{"formula": "Al3Co4Hf", "sg": "Im-3m, No. 229", "xc": "LDA", "remark": "doubtful", "polycrystalline shear modulus in the Voigt-Reuss-Hill approximation [GPa]": 86.68, "E_VRH [GPa]": 227.4, "C11 [GPa]": 273.9, "C12 [GPa]": 165.5, "C44 [GPa]": 118.8}
{"formula": "BLiS4Si", "sg": "I-4, No. 82", "xc": "SevenNet-l3i5 (machine-learned potential)", "polycrystalline shear modulus in the Voigt-Reuss-Hill approximation [GPa]": 24.82, "E_VRH [GPa]": 62.35, "C11 [GPa]": 70.48, "C12 [GPa]": 17.19, "C13 [GPa]": 36.17, "C33 [GPa]": 66.62}
{"formula": "Cd7Pd3", "sg": "Im-3m, No. 229", "xc": "PET-OMat-S (machine-learned potential)", "polycrystalline shear modulus in the Voigt-Reuss-Hill approximation [GPa]": 6.11, "E_VRH [GPa]": 17.74, "C11 [GPa]": 79.00, "C12 [GPa]": 52.39, "C44 [GPa]": 3.41, "polycrystalline Poisson's ratio ν (Hill average)": 0.452}
{"formula": "FeNb4S8", "sg": "F-43m, No. 216", "xc": "PET-OMat-S (machine-learned potential)", "polycrystalline shear modulus in the Voigt-Reuss-Hill approximation [GPa]": 15.51, "E_VRH [GPa]": 43.70, "C11 [GPa]": 89.06, "C12 [GPa]": 74.78, "C44 [GPa]": 25.91, "polycrystalline Poisson's ratio ν (Hill average)": 0.408}
{"formula": "GeHfNi", "sg": "F-43m, No. 216", "xc": "PET-OMat-S (machine-learned potential)", "polycrystalline shear modulus in the Voigt-Reuss-Hill approximation [GPa]": 84.36, "E_VRH [GPa]": 211.2, "C11 [GPa]": 252.3, "C12 [GPa]": 86.68, "C44 [GPa]": 85.42, "polycrystalline Poisson's ratio ν (Hill average)": 0.252}
{"formula": "Ba3F2In2O5", "sg": "I4/mmm, No. 139", "xc": "PET-OMAD-S (machine-learned potential)", "polycrystalline shear modulus in the Voigt-Reuss-Hill approximation [GPa]": 36.31, "E_VRH [GPa]": 96.28, "C11 [GPa]": 149.8, "C12 [GPa]": 84.94, "C13 [GPa]": 60.97, "C33 [GPa]": 125.4}
{"formula": "Ag9AuGeIn", "sg": "Pm, No. 6", "xc": "MACE-MPA-0 (machine-learned potential)", "polycrystalline shear modulus in the Voigt-Reuss-Hill approximation [GPa]": 19.39, "E_VRH [GPa]": 53.63, "polycrystalline Poisson's ratio ν (Hill average)": 0.383, "polycrystalline longitudinal elastic wave velocity vl [km s⁻¹]": 3.164, "isotropic aggregate VS [km s⁻¹]": 1.377, "Debye temperature ΘD from the average sound velocity [K]": 175.6}
{"formula": "Li3NbS4", "sg": "P-43m", "xc": "GGA-PBE", "polycrystalline shear modulus in the Voigt-Reuss-Hill approximation [GPa]": 6.74, "E_VRH [GPa]": 16.94, "C11 [GPa]": 31.28, "C12 [GPa]": 1.79, "C44 [GPa]": 3.74}
{"formula": "Se2Zr", "sg": "I41/amd, No. 141", "xc": "GFN1-xTB (tight binding)", "polycrystalline shear modulus in the Voigt-Reuss-Hill approximation [GPa]": 25.93, "E_VRH [GPa]": 65.60, "ΔE (vs. P21/c phase) [meV/atom]": 4.80, "polycrystalline Poisson's ratio ν (Hill average)": 0.265, "polycrystalline longitudinal elastic wave velocity vl [km s⁻¹]": 3.905}
{"formula": "PdNi2", "sg": "P-3m1", "xc": "SevenNet-l3i5 (machine-learned potential)", "polycrystalline shear modulus in the Voigt-Reuss-Hill approximation [GPa]": 64.22, "E_VRH [GPa]": 171.6, "C11 [GPa]": 275.7, "C12 [GPa]": 124.5, "C13 [GPa]": 109.8, "C33 [GPa]": 328.7}
{"formula": "As2F12KTl", "sg": "P-1, No. 2", "xc": "GGA-PBEsol", "polycrystalline shear modulus in the Voigt-Reuss-Hill approximation [GPa]": 6.09, "E_VRH [GPa]": 15.74, "polycrystalline Poisson's ratio ν (Hill average)": 0.291, "polycrystalline longitudinal elastic wave velocity vl [km s⁻¹]": 2.206, "isotropic aggregate VS [km s⁻¹]": 1.197}
{"formula": "bct Sn", "sg": "I4/mmm, No. 139", "observed": "Sn (I41/amd): shear modulus 17.2 GPa, Poisson's ratio 0.36, longitudinal speed of sound 3.32 km/s (293 K, isotropic solid), transverse speed of sound 1.67 km/s (polycrystal, 295 K); Sn (phase not stated): Debye temperature 195 K (calorimetric, low temperature); Sn (tetragonal (white tin), I41/amd): Young's modulus 53 GPa", "xc": "SevenNet-l3i5 (machine-learned potential)", "remark": "doubtful: it relaxed to a cell whose proportions differ from the given one's by over 8%", "polycrystalline shear modulus in the Voigt-Reuss-Hill approximation [GPa]": 1.67, "E_VRH [GPa]": 4.96, "polycrystalline Poisson's ratio ν (Hill average)": 0.482, "polycrystalline longitudinal elastic wave velocity vl [km s⁻¹]": 2.629, "isotropic aggregate VS [km s⁻¹]": 0.487, "Debye temperature ΘD from the average sound velocity [K]": 54.63}